tetragonal InAl4N5 [I-4, No. 82]; r2SCAN0; calculated band gap Eg 5.20 eV; vs lab value: Al0.8In0.2N (alloy, P63mc): band gap 4.24 eV (film, along c, 300 K, spectroscopic ellipsometry)